DFT results

Q: What does GGA-PBE give for monoclinic Y2TaNbO8 (P2)?
A: The ΔHf is -3.25 eV/atom.

Q: What does DFT-LDA give for β-MoSi2 (remark: doubtful: it includes the strain energy of another functional's geometry)?
A: The ΔHf is -0.49 eV/atom.
As measured, MoSi2 (I4/mmm) has a formation enthalpy of -132 kJ/mol (298 K, Knudsen effusion).

Task: estimate the RPBE result for tetragonal CsHF2.
Answer: ΔHf -2.39 eV/atom
In the lab, it shows a formation enthalpy of -2.394 eV/atom (298.15 K, evaluated thermochemical table).

Q: What does r2SCAN meta-GGA give for rhombohedral BiFeO3 (R3c) (remark: not the ground state; doubtful: it includes the strain energy of another functional's geometry)?
A: The ΔHf is -1.45 eV/atom.

Q: What does r2SCAN meta-GGA give for cubic Si4GeC3 (P-43m) (remark: doubtful: it includes the strain energy of another functional's geometry)?
A: The ΔHf is 0.19 eV/atom.

Task: estimate the rev-vdW-DF2 result for a sheet of CdI2-type HfS2 (1L).
Answer: ΔHf -1.71 eV/atom

Task: estimate the r2SCAN meta-GGA result for tetragonal AuGaAl (P4mm) (remark: doubtful: it includes the strain energy of another functional's geometry).
Answer: ΔHf -0.16 eV/atom

Task: estimate the PBE+D4 result for rhombohedral In3Al2NAs4 (R3m) (remark: doubtful: it includes the strain energy of another functional's geometry).
Answer: ΔHf -0.13 eV/atom

Task: estimate the MACE-MPA-0+D3(BJ) (machine-learned potential) result for GeSiO4 (Pmn21).
Answer: ΔHf -2.37 eV/atom

Task: estimate the DFT-LDA result for cubic HgAg3 (Pm-3m).
Answer: ΔHf -0.02 eV/atom

Q: What does MS2 give for a sheet of SnGeTe2Se2 (remark: doubtful: it includes the strain energy of another functional's geometry)?
A: The ΔHf is -0.08 eV/atom.

Task: estimate the rev-vdW-DF2 result for rhombohedral Sn2BiNbO6 (R3).
Answer: ΔHf -1.85 eV/atom

Task: estimate the PET-OMat-S (machine-learned potential) result for monoclinic ordered CaI1.25Br0.75 (Cm).
Answer: ΔHf -1.89 eV/atom

Q: What does DFT-LDA give for orthorhombic CrGe2S3 (Immm)?
A: The ΔHf is -0.36 eV/atom.

Task: estimate the MACE-MPA-0 (machine-learned potential) result for monoclinic W3ZrGeSi4 (Cm).
Answer: ΔHf -0.12 eV/atom

Task: estimate the revPBE result for t-Na3SbS4 (remark: doubtful: it includes the strain energy of another functional's geometry).
Answer: ΔHf -0.75 eV/atom

Task: estimate the PET-OMAD-S+D3(BJ) (machine-learned potential) result for a sheet of rhombohedral InSbSe3 (R3m) (1L).
Answer: ΔHf -0.26 eV/atom

Q: What does PET-OMat-S (machine-learned potential) give for Mg2SnSiN4 (I-4)?
A: The ΔHf is -0.78 eV/atom.

Q: What does r2SCAN meta-GGA give for monoclinic Re2Ni4GaAl (C2/m) (remark: doubtful: it includes the strain energy of another functional's geometry)?
A: The ΔHf is 0.01 eV/atom.

Q: What does GGA-PBE give for HfPd2 (I4/mmm)?
A: The ΔHf is -0.81 eV/atom.

Task: estimate the PET-MAD-S 1.6 (machine-learned potential) result for monoclinic GeSi2N4 (Cc).
Answer: ΔHf -0.85 eV/atom

Q: What does r2SCAN meta-GGA give for orthorhombic ordered In0.5Ga0.5Te (I222)?
A: The ΔHf is -0.31 eV/atom.

Q: What does PET-OMat-S (machine-learned potential) give for orthorhombic PtNiAl2 (Pmn21)?
A: The ΔHf is -0.76 eV/atom.

Q: What does GGA-PBEsol give for triclinic Hf4AgZnAl2Ga4 (P-1)?
A: The ΔHf is -0.41 eV/atom.

Task: estimate the GGA-PBE result for hexagonal NaBaPdH3 (P63/mmc).
Answer: ΔHf -0.41 eV/atom

Q: What does DFT-LDA give for orthorhombic AlGaPAs (I212121)?
A: The ΔHf is -0.46 eV/atom.

Task: estimate the PET-OMat-S+D3(BJ) (machine-learned potential) result for a sheet of orthorhombic ordered WSe1.5Te0.5 (Pmc21) (1L).
Answer: ΔHf -0.31 eV/atom

Task: estimate the PET-OMat-S (machine-learned potential) result for In2Ga2P3As (Cm).
Answer: ΔHf -0.29 eV/atom

Q: What does RPBE give for hexagonal CsCaBr3 (P63/mmc) (remark: doubtful: it includes the strain energy of another functional's geometry)?
A: The ΔHf is -1.97 eV/atom.

Q: What does PET-OMat-S (machine-learned potential) give for trigonal CdHgZnSe3 (P3m1)?
A: The ΔHf is -0.48 eV/atom.

Task: estimate the r2SCAN meta-GGA result for 2H-AlN (remark: doubtful: it includes the strain energy of another functional's geometry).
Answer: ΔHf -1.61 eV/atom
Measurements on it find a formation enthalpy of -318.6 kJ/mol (hexagonal).

Task: estimate the MACE-MPA-0 (machine-learned potential) result for cubic ordered Li2Se0.25S0.75 (Pm-3m).
Answer: ΔHf -1.32 eV/atom